Simulation summary

| compound | space group | case | functional | remark | result | measured |
|---|---|---|---|---|---|---|
| GaSe | C2/m | - | LDA | doubtful: it relaxed to a cell whose proportions differ from the given one's by over 8% | mean atomic volume 23.3 Å^3/atom | GaSe (P63/mmc): volume = 24.13 Å³/atom (diffraction) |
| ordered Ge0.75Si1.25C | Pm, monoclinic | biaxial ε_∥ = -1.2%, (100) plane | r2SCAN | - | density of states within about 0.4 eV of the Fermi energy 0.164 states/eV per atom; half-trace of the in-plane stress tensor (compression negative) -2.733 GPa | - |
| TaV3O8 | Amm2, orthorhombic | - | r2SCAN | - | magnetization M 0.33 μ_B/atom | - |
| Cd3ZnSe4 | P3m1 | +1.5% uniaxial strain along [11-20] | HSE06 | - | calculated energy band gap 1.68 eV | - |